At the PBEsol level, SnFeRuZr (F-43m, No. 216) (+2.4% [110] uniaxial strain, lateral dimensions fixed) (remark: without LO-TO splitting) shows a top zone-centre optical mode of 219 cm⁻¹. According to PBEsol, ordered Cs0.5K0.5CdAs0.25P0.75 (Cm, No. 8) (at 1 gigapascals) (remark: without LO-TO splitting) has a top zone-centre optical mode of 307 cm⁻¹. At the PBEsol level, MgBaC2O6 (R-3, No. 148) (with the lattice vectors of SrMgC2O6) (remark: without LO-TO splitting) shows a top zone-centre optical mode of 1482 cm⁻¹. According to PBEsol, ZrGe (Cmcm, No. 63) (remark: without LO-TO splitting) has a top zone-centre optical mode of 254 cm⁻¹. At the PBEsol level, Si3Ge7 (R3m) (remark: without LO-TO splitting) shows a top zone-centre optical mode of 467 cm⁻¹. At the r2SCAN level, Cr7Mn (I4/mmm, No. 139) (remark: doubtful; without LO-TO splitting) shows a top zone-centre optical mode of 291 cm⁻¹. At the vdW-DF3-opt1 level, pyrite-type SiO2 (at 6 gigapascals) (remark: without LO-TO splitting) shows a top zone-centre optical mode of 821 cm⁻¹. In experiments on SiO2 (rutile (stishovite), P42/mnm) at ambient pressure, the highest zone-centre phonon is 967 cm⁻¹ (Raman scattering). According to PBEsol, K3SbSe3 (R3m) (on the lattice of K3SbTe3) (remark: without LO-TO splitting) has a top zone-centre optical mode of 209 cm⁻¹.